Calculated properties

Hf2TiN in Immm by r²SCAN+SOC -> theoretical band gap E_g 0.00 eV
Ag2ScInS4 in I-4 by HSE06 -> V/N 24.7 Å³/atom
HgSc2Se2Te2 in C2, biaxially strained by -1.5% in the (001) plane by r2SCAN -> strain energy 1.892 meV/atom, average of the two in-plane principal stresses (tension taken as positive) -0.592 GPa
delafossite ScCuO2 in R-3m, biaxially strained by +1% in the (11-20) plane by PBEsol (remark: without LO-TO splitting) -> highest Γ-point phonon frequency 675 cm^-1
Ba6SrCa2Zn3 in Cmm2, under biaxial strain of +3% in the (001) plane, other dimensions fixed by PET-MAD-S 1.6 (machine-learned potential) -> strain energy 8.583 meV/atom, average of the two in-plane principal stresses (tension taken as positive) 0.980 GPa
ScZnAlO4 in Imma by DD-PBE0 -> theoretical smallest valence-to-conduction band gap at the same k-point 6.096 eV
Tl2AsBi in I-42d by r2SCAN (remark: without LO-TO splitting) -> highest Γ-point phonon frequency 175 cm^-1
MgPt4PdSb in P4/mmm by PBEsol -> DOS near E_F (about ±0.2 eV) 0.375 states/eV per atom, polycrystalline shear modulus in the Voigt-Reuss-Hill approximation 71.10 GPa, Hill Young's modulus E_H 189.2 GPa, elastic stiffness c11 253.3 GPa, elastic stiffness c12 160.6 GPa, elastic stiffness c13 150.2 GPa
In3Ga3Sb2P4 in Cm, biaxially strained by -1.6% in the (001) plane by r2SCAN -> V/N 25.0 Å³/atom
Ga2SiSe in I-42d, -1% biaxial strain in the (100) plane by PBEsol+D3 -> V/N 22.8 Å³/atom
Ba2BeN2 in I4/mmm, under uniaxial strain of -0.75% in the [100] direction by evGW0@r²SCAN -> theoretical band gap E_g 1.57 eV
Mn2GeS4 in I-42m, on the lattice of Mn2GeSe4 by TASK -> theoretical smallest valence-to-conduction band gap at the same k-point 2.857 eV
Cu3Au-type TiIr3, biaxially strained by +1% in the (001) plane by LDA -> theoretical band gap E_g 0.00 eV
ordered InAs0.25P0.25Sb0.5 in Cm by r2SCAN -> V/N 30.9 Å³/atom
Zr3Sn in Pm-3m by LDA -> V/N 20.9 Å³/atom [measured: Zr3Sn (Pm-3n): volume 22.31 Å³/atom (diffraction)]
ordered Zr4Al0.5Ga0.5 in P4/m by LDA -> V/N 20.1 Å³/atom
TaPt2Se2S3Te in Cm by HISS -> DOS near E_F (about ±0.4 eV) 0.150 states/eV per atom
Heusler Co2MnGa, under uniaxial strain of +4.5% in the [111] direction by PBEsol -> V/N 11.5 Å³/atom
Cu3Au-type TiPt3, at the lattice parameters of HfPt3 by r2SCAN -> DOS near E_F (about ±0.2 eV) 0.372 states/eV per atom, average Fermi velocity 2.665 10⁵ m/s
FeB-type TiSi in Pnma, biaxially strained by +0.5% in the (001) plane by SevenNet-l3i5 (machine-learned potential) -> V/N 15.0 Å³/atom
ordered BaSn0.5Ge0.5 in Amm2 by r2SCAN -> DOS near E_F (about ±0.2 eV) 0.303 states/eV per atom, average Fermi velocity 3.121 10⁵ m/s
bromargyrite (AgBr) by r2SCAN -> lattice parameter along the a axis 5.783 Å, ρ_calc 6.448 g cm⁻³, ⟨d_NN⟩ 2.892 Å, mean Ag–neighbor distance (6 nearest neighbors) 2.892 Å [measured: a = 5.774 Å (diffraction), density 6473 kg/m³ (cubic, 293 K)]
La2SbSe in R-3m, at the lattice parameters of La2AsSe by vdW-DF3-opt1 -> theoretical band gap E_g 0.00 eV
Na3H2At in I4/mmm, biaxially strained by +2% in the (001) plane by PET-MAD-S 1.6+D3(BJ) (machine-learned potential) -> strain energy 2.391 meV/atom, average of the two in-plane principal stresses (tension taken as positive) 0.904 GPa